formula; space group; case; theory; remark; ionization potential [eV]; experiment
3R-tungsten(IV) sulfide; R3m; atomically thin sheet, 3 ML; r2SCAN+rVV10; doubtful; 5.19; WS2 (R3m): ionisation energy = 5.74 eV (film, 1 layer)
(11-20)-oriented BiAgPI surface; R3m; 4.1-Å-thick slab; GGA-PBEsol; -; 4.55; -
(11-20)-oriented SnZnCTe surface; R3m; 7.6-Å-thick slab; GGA-PBEsol; -; 4.84; -
(101)-oriented gadolinium oxyselenide surface; I4/mmm; 10.9-Å-thick slab; GGA-PBEsol; -; 3.22; -
SnGeSb4Te8; Cm; atomically thin sheet, layer number N = 1; PBE+D3(BJ); doubtful; 4.93; -
Sn3TiS7Se; -; neutral vacancy on the tin sublattice (next to 5 S and 1 Se) in a sheet, 36-atom simulation cell; SCAN; doubtful; 6.10; -
(001)-oriented GeSiO4 surface; P-42_1m; 5.6-Å-thick slab; DFT-LDA; -; 8.35; -
(100)-oriented rutile-type zirconium(IV) oxide surface; -; 7.4-Å-thick slab; GGA-PBE; -; 7.42; -
(010)-oriented Al3GaAs3Sb surface; Cm; 8.1-Å-thick slab; DFT-LDA; -; 5.30; -
indium gallium sulfide (InGaS2); P-3m1; atomically thin sheet, 3 ML; PBE+D3(BJ); doubtful; 5.81; -
pyrite-type RuS2; Pa-3; (001) surface, 8.4 Å film; GGA-PBEsol; -; 5.04; -
MgO; Fm-3m; (110) surface, 6.0 Å film; GGA-PBE; -; 4.74; MgO (Fm-3m): ionisation energy = 6.7 eV (MIES)
(001)-oriented rutile hafnium(IV) oxide surface; P4_2/mnm; 4.8-Å-thick slab; GGA-PBE; -; 4.69; -
(0001)-oriented α-quartz silicon(IV) oxide surface; P3_221; 5.5-Å-thick slab; WC; -; 8.03; SiO2 (amorphous): ionisation energy = 9.4 eV
(001)-oriented scheelite-type lead molybdenum oxide surface; -; 9.0-Å-thick slab; GGA-PBEsol; -; 6.91; -
(101)-oriented Mg4SiGe surface; P4/mmm; 10.9-Å-thick slab; GGA-PBE; -; 3.32; -
Ga2Al3As5; Cm; (11-20) surface, 8.0 Å film; HSE; -; 5.65; -
HfSSe; P3m1; atomically thin sheet, 2 ML; PBE+D3(BJ); -; 5.72; -
TlBiSeTe; R3m; (11-20) surface, 8.7 Å film; GGA-PBEsol; -; 4.57; -
(010)-oriented delta-zinc(II) chloride surface; -; 15.6-Å-thick slab; GGA-PBEsol; -; 7.54; -
(110)-oriented chalcopyrite copper aluminium disulphide surface; I-42d; 9.4-Å-thick slab; HSE; -; 6.44; -
AlS; -; Cd substituting for Al in a sheet, 1 in 18; GGA-PBEsol; doubtful; 6.12; -
(11-20)-oriented wurtzite cadmium(II) telluride surface; -; 11.7-Å-thick slab; GGA-PBE; -; 5.37; CdTe (F-43m): ionisation energy = 5.9 eV (sum of gap and electron affinity)
(001)-oriented alpha-PbO2-type germanium(IV) oxide surface; -; 7.2-Å-thick slab; GGA-PBEsol; -; 7.48; -
Sb4Se3Te3; -; substitutional bismuth on the tellurium site (site 2 of 3) in a sheet, 8.33% Bi-doped; HSE; doubtful; 5.21; -
LaZnSbO; P4/nmm; (100) surface, 6.3 Å film; r²SCAN; -; 2.94; -
scandium copper indium oxide (ScCu2InO4); C2/m; (010) facet, 8.1-Å-thick slab; HSE; -; 4.95; -
(0001)-oriented alpha-aluminum(III) oxide surface; -; 10.8-Å-thick slab; GGA-PBE; -; 6.57; -
(11-20)-oriented Mg4S3Te surface; P3m1; 8.3-Å-thick slab; GGA-PBEsol; -; 5.75; -
(0001)-oriented corundum-type diindium trioxide surface; R-3c; 4.8-Å-thick slab; HSE; -; 6.54; In2O3 (Ia-3): ionisation energy = 8.15 eV
(0001)-oriented trigonal tellurium surface; P3_121; 6.0-Å-thick slab; PBE+D3(BJ); -; 5.67; Te (P3121): ionisation energy = 4.9 eV (photoemission threshold)
Al2B3P5; Cm; (010) surface, 6.8 Å film; HSE06@PBE; -; 5.89; -